Simulation summary

HSEsol predicts that tetragonal LaAgSbF (No. 129) (-1% uniaxial strain along [001]) (remark: doubtful: the gap is so narrow that the bands may be crossed or inverted) has a calculated E_gap of 0.13 eV. optPBE-vdW gives hexagonal hafnium molybdenum silicide HfMoSi (No. 189) a volume per atom of 16.7 Å³/atom. mBJ gives AgGaO2 (Pna21) a photon energy at which the absorption coefficient reaches 10 μm⁻¹ of 4.554 eV, an optical reflectivity at a wavelength of 589 nm of 9.120 %, a n(589 nm) of 1.860, a 589 nm extinction coefficient of 0.085, a n(193 nm) of 1.860 and a 193 nm extinction coefficient of 0.398. HSE06 gives tetragonal Cs5AuO2Te (No. 123) (+1.5% uniaxial strain along [001]) a calculated minimum direct energy gap of 2.191 eV, a median optical transition energy of 6.957 eV, an energy relative to the unstrained structure of 0.697 meV atom⁻¹ and a uniaxial stress σ (positive in tension) of 0.391 GPa. r²SCAN predicts that trigonal strontium iridium oxide Sr6IrO (No. 162) has a K_0 of 18 GPa. r²SCAN gives orthorhombic Ba-Zn-Cd compound Ba5ZnCd5 (No. 38) (+2% biaxial strain in the (001) plane, other dimensions held) a DOS within ~0.4 eV of E_F of 0.881 states/eV per atom, an energy relative to the unstrained structure of 4.503 meV atom⁻¹ and a ⟨σ_∥⟩ (tension positive) of 0.968 GPa. LDA gives tetragonal InSc2BSb4 (No. 115) a DOS within ~0.2 eV of E_F of 0.244 states/eV per atom. HISS predicts that orthorhombic Ti-Ga compound Ti5Ga (No. 65) has a DOS within ~0.2 eV of E_F of 0.844 states/eV per atom, a shear modulus (VRH average) of 63.85 GPa, a VRH-averaged elastic modulus E of 164.8 GPa, a Hill-averaged Poisson ratio of 0.291, a longitudinal sound speed in the polycrystalline material of 6.457 km/s and a shear sound speed (polycrystalline) of 3.508 km/s. HSE06+D3 predicts that triclinic C36H30Se6 (No. 2) has a volume per atom of 11.5 Å³/atom. PET-OMat-S (machine-learned potential) predicts that Zn2SbFe3O8 (R-3m) has a volume per atom of 11.7 Å³/atom. HSE06+D3(BJ) predicts that C6H10N22O4 (P-1) (at 3 GPa) has a volume per atom of 8.7 Å³/atom. Experimentally, C6H10N22O4 (P-1) at ambient pressure has a volume of 10.11 Å³/atom (173 K, diffraction). r²SCAN gives CoSb2-type iridium pernitride (-1.5% biaxial strain in the (100) plane) a volume per atom of 9.0 Å³/atom.